DFT results

## lead(II) oxide (Cmcm)
r²SCAN+rVV10 results
remark: has imaginary modes; without LO-TO splitting
ω_max(Γ): 445 cm-1

## BaZrSi3O9 (P-6c2), holes
HSE06 + spin-orbit coupling results
thermopower S with 1e+18 carriers/cm³ at 600 K: 763 μV/K
thermopower S with 1e+19 carriers/cm³ at 600 K: 565 μV/K
thermopower S with 1e+20 carriers/cm³ at 600 K: 366 μV/K
thermopower S with 1e+21 carriers/cm³ at 600 K: 172 μV/K

## CsPrZnTe3 (Cmcm)
r²SCAN+rVV10 results
formation energy per atom: -1.31 eV/atom

## Al2InAg3Se6 (I-4), positive charge carriers (holes)
HSE06 + spin-orbit coupling results
thermopower S with 1e+18 carriers/cm³ at room temperature: 501 μV/K
thermopower S with 1e+19 carriers/cm³ at room temperature: 310 μV/K
thermopower S with 1e+20 carriers/cm³ at room temperature: 152 μV/K
thermopower S with 1e+21 carriers/cm³ at room temperature: 64 μV/K

## Ti3ZrBa4O12 (I4mm), O(1s) photoemission peak, reference: IrO2, in space group 136
r2SCAN results
binding energy relative to the valence band maximum: 527.69 eV
core-level ΔEb: -2.31 eV
initial-state core-level shift: -3.45 eV
BE shift due to core-hole screening: 1.14 eV

## InScS2 (R3m)
r2SCAN results
mean longitudinal optical phonon energy: 25 meV

## NiHfSi (F-43m), at T = 300 K
r2SCAN results
phonon frequency below which 50% of the heat is carried: 49 cm-1
phonon frequency below which 90% of the heat is carried: 107 cm-1

## sodium ferrate(IV) (P-1)
r²SCAN+U results
volume: 13.2 Å^3/atom
experiment: volume 13.48 Å³/atom (diffraction)

## zinc oxide (P6_3mc), conduction electrons
HSE06 + spin-orbit coupling results
thermopower S with 1e+18 carriers/cm³ at room temperature: -314 μV/K
thermopower S with 1e+19 carriers/cm³ at room temperature: -136 μV/K
thermopower S with 1e+20 carriers/cm³ at room temperature: -42 μV/K

## wurtzite gallium arsenide (P6_3mc), conduction electrons
r²SCAN + spin-orbit coupling results
thermopower S with 1e+18 carriers/cm³ at 900 K: -477 μV/K
thermopower S with 1e+19 carriers/cm³ at 900 K: -307 μV/K
thermopower S with 1e+20 carriers/cm³ at 900 K: -197 μV/K

## CuGaSeS (I212121), at 600 K
r2SCAN results
lattice thermal conductivity (κl) along [100]: 3.0 W m⁻¹ K⁻¹
phonon thermal conductivity along b: 3.2 W m⁻¹ K⁻¹
lattice thermal conductivity along the c axis: 3.1 W m⁻¹ K⁻¹

## SnV3 (Pm-3n)
r2SCAN results
pressure dependence ∂νi/∂P of the highest-frequency vibration: 1.9 cm-1/GPa
−∂ln ν/∂ln V for the topmost phonon mode: 0.90
lowest Grüneisen parameter among modes from 50 cm-1 upward: 0.9
modulus of volume elasticity: 117 GPa